Computed values

HfSiC2 in P63mc by HSE06@PBE => calculated smallest direct gap 1.800 eV
Hf3VO8 in C2/m, +1% uniaxial strain along [010] by CHGNet 0.3.0 (machine-learned potential) => volume 12 Å³ per atom
Hf2V2Si3Ge in Pm, +1.6% biaxial strain in the (001) plane by SCAN => density of states within about 0.2 eV of the Fermi level 0.527 states/eV per atom
hexagonal WO3 in P6/mmm by r²SCAN => shear modulus (Hill average) 120.9 GPa, Young's modulus (Hill average) 300.2 GPa, elastic constant C11 401.9 GPa, elastic constant C12 97.88 GPa, elastic constant C13 36.68 GPa
Pt3Ni3Ge2Si in Pm, -3% biaxial strain in the (001) plane by PET-OMat-S (machine-learned potential) => volume 14 Å³ per atom
2H-GaAs, +3.6% uniaxial strain along [0001], other dimensions held by AM05 => calculated band gap 0.0 eV [experimental value: unstrained GaAs (phase not stated): band gap 1.4 eV (direct, absorption edge)]
GaAlO3 in R32 by HSE06@PBE => calculated smallest direct gap 5.578 eV [experimental value: GaAlO3 (alloy, R-3c): band gap 6.45 eV (film, XPS energy-loss onset)]
BiSb in R3m, +1.5% biaxial strain in the (11-20) plane by GGA-PBEsol => energy relative to the unstrained cell 3.239 meV/atom, mean in-plane stress, positive in tension 1.070 GPa
Ta2O5 in Cmmm, +3% uniaxial strain along [100], other dimensions held by GGA-PBE (remark: without LO-TO splitting) => top optical phonon 785 cm⁻¹
fluorite-type CrH2, on the lattice of VH2 by GGA-PBE (remark: doubtful) => density of states within about 0.2 eV of the Fermi level 0.638 states/eV per atom, mean Fermi velocity 2.868 10⁵ m/s, largest spin moment on one atom 1.139 μB, elastic constant C11 -118.9 GPa, elastic constant C12 -242.2 GPa, elastic constant C44 72.30 GPa
In4GaAlP6 in Pm, +1.5% uniaxial strain along [100] by HSE06@PBE => calculated smallest direct gap 1.450 eV
ZrBr4 in P2/c, +3% biaxial strain in the (001) plane by LDA (remark: doubtful) => hole mass (harmonic mean over directions) 1.092 m_e
Bi2RuVO6 in P4/mmm by GGA-PBEsol => energy of formation -1.3 eV per atom
Cs2SnF6 in P-3m1 by GGA-PBEsol => volume 19 Å³ per atom
epsilon-InSe by PBE+D3(BJ) => calculated band gap 0.3 eV [experimental value: band gap 1.31 eV (4 K, near-band-edge photoluminescence peak)]
SnGe2N4 in Imma, +1% biaxial strain in the (001) plane by r²SCAN+rVV10 => volume 11 Å³ per atom
Cs2NaAlF6 in Fm-3m by PBE0@PBE => calculated smallest direct gap 10.12 eV
L12 YTl3 by r²SCAN => mean Fermi velocity 7.101 10⁵ m/s, shear modulus (Hill average) 18.30 GPa, Young's modulus (Hill average) 49.48 GPa, elastic constant C11 75.14 GPa, elastic constant C12 46.06 GPa, elastic constant C44 21.34 GPa
Fe3CoB4 in Imm2, +1% uniaxial strain along [100] by SCAN => volume 8 Å³ per atom
Pb2SnS2Se in Imm2, -1% uniaxial strain along [100] by GGA-PBEsol => volume 26 Å³ per atom
cubic SrCoO3, +1% biaxial strain in the (001) plane by LAK => net moment 0.6 μB per atom [experimental value: SrCoO3 (Pm-3m): net moment 0.5 μB/atom (on a bulk sample)]
ordered WTiSi1.5Ge0.5 in Pmm2, +2% biaxial strain in the (010) plane, other dimensions held by revPBE => density of states within about 0.2 eV of the Fermi level 0.459 states/eV per atom, energy relative to the unstrained cell 11.91 meV/atom, mean in-plane stress, positive in tension 5.963 GPa
NaLaTi2O6 in I-42m by GGA-PBEsol => volume 11 Å³ per atom
V2O5, sheet, +0.75% biaxial strain in its plane by revPBE => ionization potential 8.5 eV
ordered Ge0.25Si0.75 in R3m, +2.4% uniaxial strain along [0001] by Tersoff (force field) => volume 21 Å³ per atom
AgIn3O2 in R-3m by MACE-MPA-0 (machine-learned potential) => energy of formation -0.5 eV per atom
Li2TaSbO6 in R-3 by GGA-PBEsol => hole mass (harmonic mean over directions) 2.074 m_e, shear modulus (Hill average) 104.5 GPa, Young's modulus (Hill average) 256.2 GPa, elastic constant C11 279.7 GPa, elastic constant C12 60.27 GPa
Ga7P4Sb3 in Cm, +0.75% biaxial strain in the (001) plane by GGA-PBE => energy relative to the unstrained cell 0.895 meV/atom, mean in-plane stress, positive in tension 0.864 GPa
CrMnV2O8 in C2/m, +1% biaxial strain in the (001) plane, other dimensions held by LDA => mean distance to the nearest neighbour 1.740 Å, shortest distance from Cr to its first shell of neighbours 1.890 Å, longest distance from Cr to its first shell of neighbours 1.953 Å
cubic perovskite SrSnO3 by GGA-PBEsol => Poisson's ratio (Hill average) 0.250, longitudinal speed of sound in a polycrystal 6.695 km/s, transverse speed of sound in a polycrystal 3.865 km/s, elastic Debye temperature 537.5 K
Ti3W2Al11 in P4mm, -2.4% uniaxial strain along [110] by GGA-PBE => density of states within about 0.4 eV of the Fermi level 0.384 states/eV per atom
InSc3O6 in R3 by GGA-PBE => volume 12 Å³ per atom